crystal & symmetry & case & measured & functional & remark & calculated band gap [eV] \\
\hline
ZnIn$_{2}$Se$_{3}$S & Cm, monoclinic & - & - & DFT-HSE06 & - & 1.92 \\
Nb$_{2}$V$_{2}$N$_{5}$ (niobium vanadium nitride) & Cm, monoclinic & - & - & DFT-r2SCAN & - & 0.00 \\
TiNb7 & I4/mmm & - & Nb0.875Ti0.125 (alloy, Im-3m): band gap 0 eV (a metal, no gap) & r²SCAN+SOC & - & 0.00 \\
intermetallic Mo$_{5}$Al$_{3}$ & I4/mcm, tetragonal & - & - & DFT-HSE06 & - & 0.00 \\
Ga$_{4}$Sb$_{3}$As & Amm2, orthorhombic & - & GaAs0.25Sb0.75 (alloy, F-43m): band gap 0.68 eV (polycrystal, 300 K, optical) & TPSSh & - & 0.28 \\
Ta$_{2}$MoN$_{3}$ (tantalum molybdenum nitride) & P-6m2, hexagonal & (11-20) slab, 7.3 Å film & - & DFT-HSE06 & - & 0.00 \\
MnP-type NiGe & - & - & - & DFT-HSE06 & - & 0.00 \\
intermetallic Ba$_{5}$Ca & Amm2, orthorhombic & (010) slab, 8.5 Å film & - & DFT-r2SCAN & - & 0.00 \\
KCN & Pmmn, orthorhombic & (001) slab, 15.8 Å film & - & N12-SX & - & 6.38 \\
Mg3TiRh4 & R-3m & (11-20) surface, 8.7 Å film & - & DFT-r2SCAN & - & 0.00 \\
intermetallic WIr$_{3}$ & Pmmn, orthorhombic & - & - & DFT-HSE06 & - & 0.00 \\
Pb$_{3}$Sn$_{2}$SeTe$_{4}$ & I4/mmm, tetragonal & - & - & DFT-HSE06 & - & 0.33 \\
Y4NbN5 & I4 & - & - & HSE12s+SOC & - & 0.00 \\
CuBiSF$_{2}$ & Cmcm, orthorhombic & (100) slab, 7.7 Å film & - & HSEsol & - & 3.40 \\
Mg4AuCu2Ga & C2/m & - & - & DFT-HSE06 & - & 0.00 \\
CaTl2Br4 & C2/m & (100) surface, 12.2 Å film & - & DFT-PBEsol & - & 3.22 \\
TiPdGe (titanium palladium germanide) & P-62m, hexagonal & - & - & mBEEF & - & 0.00 \\
Fr2WOCl5 & I4mm & (100) surface, 3.6 Å film & - & DFT-r2SCAN & - & 0.00 \\
Y$_{3}$CoTe (yttrium cobalt telluride) & P2$_{1}$/m, monoclinic & - & - & HISS+SOC & - & 0.00 \\
InGaTe$_{3}$ (indium gallium telluride) & Cc, monoclinic & (010) slab, 19.2 Å film & - & SCAN+rVV10 & - & 1.14 \\
Ti2FeCoSb2 & I-42d & (110) surface, 8.3 Å film & - & DFT-PBEsol & - & 0.00 \\
KCd2Zn2As3 & R-3m & (11-20) surface, 8.4 Å film & - & DFT-HSE06 & - & 1.16 \\
PbFCl-type CeOCl & - & - & band gap 3.05 eV (optical) & DFT-r2SCAN & doubtful: so small a gap may close between the k-points & 0.05 \\
La$_{2}$GeI$_{2}$ & R-3m, rhombohedral & two-dimensional structure, 2 layers & - & PBEsol+D3(BJ) & - & 0.16 \\